First-principles data

With r2SCAN+rVV10, we obtain for the W-Mn compound W4Mn3 in R-3m (remark: doubtful) an E_f of 0.2 eV/atom.
With SevenNet-0 (machine-learned potential), we obtain for potassium sodium uranium fluoride (K2NaUF6) in Fm-3m an E_f of -3.0 eV/atom.
Calculations on yttrium iridium selenide (Y4IrSe3) in Cmmm with AM05 (remark: doubtful: it includes the strain energy of another functional's geometry) yield an E_f of -1.5 eV/atom.
With r2SCAN+rVV10, we obtain for L10 NiFe in P4/mmm (remark: doubtful: it includes the strain energy of another functional's geometry) an E_f of -0.1 eV/atom.
With DFT-r2SCAN, we obtain for Cd5ZnSe5Te in P3 an E_f of -0.7 eV/atom.
With SCAN+rVV10, we obtain for lanthanum zinc nitride (La3ZnN) in P4/mmm an E_f of -0.8 eV/atom.
With PET-OMat-S (machine-learned potential), we obtain for the Mo-Co compound MoCo2 in I41/amd an E_f of 0.0 eV/atom.
Calculations on VSi2C3 in Cmc21 (Cmc21 order with 33% unlike pairs) with optB86b-vdW (remark: doubtful: it includes the strain energy of another functional's geometry) yield an E_f of -0.1 eV/atom.
In the lab, Al4CO4 (Cmc21) shows a formation enthalpy of -2303 kJ/mol, or -2.652 eV/atom (powder, 298.15 K, vapour pressure measurements). Calculations on Al4CO4 in Cmc21 with DFT-PBEsol yield an E_f of -2.3 eV/atom.
With DFT-PBEsol, we obtain for the Sc-Pt-Sn compound ScPt5Sn2 in I4/mmm an E_f of -0.6 eV/atom.
Calculations on the Y-Hg-Al compound Y2HgAl in P4/mmm with DFT-PBEsol yield an E_f of -0.5 eV/atom.
Calculations on rubidium mercury phosphide (Rb4HgP2) in R-3m with PET-OMAD-S (machine-learned potential) yield an E_f of -0.3 eV/atom.